Simulation summary

1. CsCl-type AuMg: PBEsol volumetric mass density 10.65 g cm⁻³, mean distance to the closest neighbouring atom 2.819 Å, a-axis length 3.255 Å, Mg-site bond length averaged over the 8 nearest neighbours 2.819 Å [measured: a = 3.259 Å (CsCl type)]
2. AgSiF6 in P-1: PBEsol volumetric mass density 4.198 g cm⁻³, mean distance to the closest neighbouring atom 1.753 Å, a-axis length 4.843 Å, cell parameter along the b axis 5.035 Å, c 5.227 Å, Si-site bond length averaged over the 6 nearest neighbours 1.708 Å
3. ordered Si0.5Ge2.5P4 in Pm: PBE volumetric mass density 3.252 g cm⁻³, mean distance to the closest neighbouring atom 2.329 Å, a-axis length 9.882 Å, cell parameter along the b axis 3.801 Å, c 9.956 Å, β (conventional cell) 119.3 degrees
4. CoF2 in P42/mnm: PBEsol volumetric mass density 4.759 g cm⁻³, mean distance to the closest neighbouring atom 1.977 Å, a-axis length 4.609 Å, c 3.184 Å, Co-site bond length averaged over the 6 nearest neighbours 2.022 Å [measured: density 4.46 g/cm³ (tetragonal), a = 4.695, c = 3.182 Å (rutile, 300 K)]
5. YScBN3 in Imm2: PBEsol volumetric mass density 4.456 g cm⁻³, mean distance to the closest neighbouring atom 1.919 Å, a-axis length 3.120 Å, cell parameter along the b axis 3.758 Å, c 11.87 Å, B-site bond length averaged over the 6 nearest neighbours 2.107 Å
6. BaPb2Sn3O9 in P4/mmm: PBE volumetric mass density 8.235 g cm⁻³, mean distance to the closest neighbouring atom 2.233 Å, a-axis length 4.136 Å, c 12.40 Å, Pb-site bond length averaged over the 12 nearest neighbours 2.917 Å
7. ordered W0.75Mo0.25O2 in P-6m2: r²SCAN+rVV10 volumetric mass density 9.491 g cm⁻³, mean distance to the closest neighbouring atom 2.031 Å, a-axis length 2.809 Å, c 19.86 Å, O-site bond length averaged over the 3 nearest neighbours 2.031 Å
8. ordered ScCl1.5Br1.5 in Pm: PBEsol volumetric mass density 3.040 g cm⁻³, mean distance to the closest neighbouring atom 2.560 Å, cell parameter along the b axis 3.411 Å, β (conventional cell) 117.2 degrees, Sc-site bond length averaged over the 9 nearest neighbours 2.896 Å
9. PbSiGe2 in Pm, ordered, space group P1, 67% unlike pairs: r2SCAN volumetric mass density 6.074 g cm⁻³, mean distance to the closest neighbouring atom 2.514 Å, a-axis length 4.157 Å, cell parameter along the b axis 4.155 Å, c 6.023 Å, β (conventional cell) 90.03 degrees
10. Ca2TiSnO6 in Pmm2: PBE volumetric mass density 4.382 g cm⁻³, mean distance to the closest neighbouring atom 2.027 Å, a-axis length 3.952 Å, cell parameter along the b axis 7.864 Å, c 4.180 Å, Ca-site bond length averaged over the 12 nearest neighbours 2.857 Å
11. NiAg in R-3m: PBE volumetric mass density 9.615 g cm⁻³, mean distance to the closest neighbouring atom 2.716 Å, a-axis length 2.744 Å, c 13.23 Å, Ni-site bond length averaged over the 12 nearest neighbours 2.730 Å
12. MoAl3 in I4/mmm: PBEsol volumetric mass density 4.941 g cm⁻³, mean distance to the closest neighbouring atom 2.671 Å, a-axis length 3.778 Å, c 8.332 Å, Mo-site bond length averaged over the 12 nearest neighbours 2.765 Å